{"compound": "BaNdV2O6", "space_group": "P4/mmm", "method": "DFT (PBE)", "calculated density [g cm⁻³]": 6.62, "energy above the convex hull of competing phases [meV atom⁻¹]": 41, "N(EF) [per eV per atom]": 0.33}
{"compound": "AgNO3 (silver nitrate)", "space_group": "P212121, orthorhombic", "method": "the learned potential PET-MAD, at its own relaxed structure and not DFT's", "average atomic volume at the MLIP-relaxed geometry [A^3/atom]": 13.16, "formation energy after relaxation with a machine-learned potential only [eV atom⁻¹]": -0.280, "energy relative to competing phases after MLIP-only relaxation [meV atom⁻¹]": 17}
{"compound": "Li2MnSiO4 (lithium manganese silicate)", "space_group": "Pc, monoclinic", "method": "DFT (PBE)", "heat of formation [eV atom⁻¹]": -2.25}
{"compound": "Hf2TaOs5Ga2", "space_group": "R-3m, rhombohedral", "method": "DFT (r2SCAN)", "computed Eg [eV]": 0.00}
{"compound": "KN3 (potassium azide)", "space_group": "C2/m, monoclinic", "method": "r2SCAN+rVV10", "calculated density [g cm⁻³]": 2.12, "energy above the convex hull of competing phases [meV atom⁻¹]": 24, "cohesive energy (E_coh) [eV atom⁻¹]": 4.05, "lab value": "KN3 (I4/mcm): density = 2.038 g/cm³"}
{"compound": "RbReBr5", "space_group": "C2/m", "method": "r2SCAN+rVV10", "remark": "the magnetic order is undecided", "net magnetization [μB/atom]": 0.43}
{"compound": "C2O2N2S2", "space_group": "C2/c, monoclinic", "method": "r2SCAN+D4", "calculated density [g cm⁻³]": 2.19, "energy above the convex hull of competing phases [meV atom⁻¹]": 377}
{"compound": "KNa2Ni3O6", "space_group": "C2/m, monoclinic", "method": "r2SCAN+U", "calculated density [g cm⁻³]": 4.73, "energy above the convex hull of competing phases [meV atom⁻¹]": 17}
{"compound": "Hf2RhIrBi2", "space_group": "P-4m2, tetragonal", "method": "r2SCAN+rVV10", "heat of formation [eV atom⁻¹]": -0.72}
{"compound": "ErIrSb", "space_group": "F-43m, cubic", "method": "r2SCAN+rVV10", "remark": "4f moments left out", "net magnetization [μB/atom]": 0.00}
{"compound": "Lu2PtS4", "space_group": "Cmmm", "method": "DFT (r2SCAN)", "computed Eg [eV]": 0.21}
{"compound": "YNbO4 (yttrium niobate)", "space_group": "I41/amd, tetragonal", "method": "hybrid DFT (HSE06)", "computed smallest valence-to-conduction band separation at the same k-point [eV]": 5.69, "lab value": "YNbO4 (monoclinic fergusonite, C2/c): band gap = 4.56 eV (powder, 300 K, diffuse reflectance)"}